First-principles data

Task: estimate the HSE06+SOC result for holes in SnMgAg2Se4 [I-42m, no. 121].
Answer: (PF/τ)_max (300 K) 10 ×10¹⁰ W/(m K² s), (PF/τ)_max (600 K) 37 ×10¹⁰ W/(m K² s) and (PF/τ)_max (900 K) 61 ×10¹⁰ W/(m K² s)

Task: estimate the r2SCAN+SOC result for K2CuAs [Cmcm] (remark: The undoped crystal's own electrons and holes change the coefficient by 10 μV/K or more up to 10¹⁸ per cm³ at 900 K, and the second set's often at heavier doping and lower temperature too. Those values hang on the gap, and on giving electrons and holes the same relaxation time. r2SCAN usually makes a gap too narrow. HSE06 gives these bands a gap of 1.87 eV).
Answer: 900 K intrinsic carrier concentration 4e+16 cm^-3

Task: estimate the HSE06+SOC result for BiCa2Ba2SbS [I4mm, no. 107].
Answer: intrinsic conductivity per unit relaxation time (σ/τ) at room temperature 2.9e-05 ×10¹⁸ per Ω m s, intrinsic conductivity per unit relaxation time (σ/τ) at T = 600 K 0.017 ×10¹⁸ per Ω m s and intrinsic conductivity per unit relaxation time (σ/τ) at T = 900 K 0.17 ×10¹⁸ per Ω m s

Q: What does HSE06 give for TaGaMnO6 [P42nm, no. 102]?
A: The high-frequency dielectric constant ε∞ is 5.59, the refractive index (RI) is 2.36, the birefringence is 0.151, the below-gap reflectance is 0.164 and the electronic part of the polarisability (αel) is 13.4 Å³ per formula unit.

Q: What does HSE06 give for GaCuSiSe4 [I-4, no. 82]?
A: The high-frequency dielectric constant ε∞ is 6.75, the refractive index (RI) is 2.60, the birefringence is 0.032, the below-gap reflectance is 0.197 and the electronic part of the polarisability (αel) is 25.6 Å³ per formula unit.

Q: What does r²SCAN give for Fe2Ba3O5Te [P4/mmm, no. 123]?
A: The volume per atom is 17.9 A^3/atom.

Task: estimate the r²SCAN result for PbBaGeO4 [P212121, no. 19] (absolute temperature 600 K).
Answer: size of cubic forces relative to harmonic forces in per cent for classical thermal motion 25, percent 4-phonon contribution to τ⁻¹ of heat-carrying phonons 23 and tunnelling contribution as a percentage of thermal conductivity 44

When IrSr2O4 (I41/acd) is measured, the saturation moment per atom is 0.0071 μB (polycrystal, 5 K, weak ferromagnet, value at 70 kOe, magnetometry).
Q: What does r²SCAN give for Ruddlesden-Popper IrSr2O4?
A: The total magnetic moment per atom is 0.14 μ_B/atom.

Experiment gives Rh3LaB2 (P6/mmm) an electron–phonon coupling constant of 0.43 (hexagonal kagome-layered structure, by McMillan's formula, heat capacity with McMillan formula) and a superconducting temperature of 2.7 K (CeCo3B2 type).
Task: estimate the r²SCAN result for Rh3LaB2 [P6/mmm, no. 191].
Answer: dimensionless electron–phonon coupling (EPC) strength λ 0.83, share of the total EPC constant due to the three lowest-frequency phonon branches 47 %, superconducting Tc 6.1 K, anisotropic superconducting transition temperature 7.4 K, McMillan Tc 6.9 K and superconducting transition temperature from the Allen–Dynes formula 7.3 K

Q: What does r²SCAN give for Na3SbS3 [P213]?
A: The single-crystal elastic constant C11 is 42.7 GPa, the single-crystal elastic constant C12 is 16.3 GPa and the single-crystal elastic constant C44 is 13.1 GPa.

Task: estimate the r2SCAN+rVV10 and r2SCAN result for MoZnTeO6 [P21212, no. 18] (remark: signs depend on the cell's orientation).
Answer: piezoelectric coefficient e14 0.00 C m⁻², piezoelectric coefficient e25 -0.12 C m⁻² and piezoelectric coefficient e36 -0.05 C m⁻²

Task: estimate the r²SCAN result for Pd5TiGe [P4/mmm, no. 123].
Answer: superconducting transition temperature for μ* = 0.10 0.00 K and superconducting transition temperature for μ* = 0.16 0.00 K

Q: What does r²SCAN give for PdAg7 [Fm-3m]?
A: The dimensionless electron–phonon coupling (EPC) strength λ is 0.09, the share of the total EPC constant due to the three lowest-frequency phonon branches is 18 %, the superconducting Tc is 0.00 K, the anisotropic superconducting transition temperature is 0.00 K, the phonon-enhanced Sommerfeld coefficient is 4.0 mJ/(K² mol of formula units) and the density of states at the Fermi level for both spins is 0.20 per eV per atom.

Task: estimate the r2SCAN+rVV10 result for Na4LiCe3Se8 [R-3m].
Answer: average on-site IFC (Na) 29 N/m, average on-site IFC (Li) 11 N/m, average on-site IFC (Ce) 141 N/m and average on-site IFC (Se) 67 N/m

Task: estimate the r²SCAN result for C15 Ru2Th.
Answer: one-dimensional rms displacement of Th atoms at 0 K 0.035 Å and one-dimensional rms displacement of Ru atoms at 0 K 0.041 Å

Q: What does r2SCAN+U give for IrFeMgO6 [P-31c, no. 163]?
A: The magnesium phonon band centre is 342 cm⁻¹, the iron phonon band centre is 195 cm⁻¹, the iridium phonon band centre is 202 cm⁻¹ and the oxygen phonon band centre is 447 cm⁻¹.